{"compound": "GaRb3S3", "space_group": "No. 12", "method": "r²SCAN+rVV10", "V/N [Å³/atom]": 30.9}
{"compound": "VHfBr6", "space_group": "No. 162", "method": "r²SCAN+U+rVV10", "V/N [Å³/atom]": 30.0}
{"compound": "bct Sn", "space_group": "No. 139", "method": "r2SCAN", "V/N [Å³/atom]": 27.2, "measured": "volume 29.51 Å³/atom (diffraction)"}
{"compound": "SnPd4Ca2Si3", "space_group": "No. 115", "method": "r2SCAN", "V/N [Å³/atom]": 18.6}
{"compound": "Pt2SrP2", "space_group": "No. 129", "method": "r2SCAN", "V/N [Å³/atom]": 18.1}
{"compound": "AgHg3Cl8", "space_group": "P-1", "method": "r²SCAN+rVV10", "V/N [Å³/atom]": 25.8}
{"compound": "AlFe8Nb3", "space_group": "No. 160", "method": "r2SCAN", "V/N [Å³/atom]": 13.3}
{"compound": "InAuPdSc", "space_group": "No. 216", "method": "r2SCAN", "V/N [Å³/atom]": 18.2}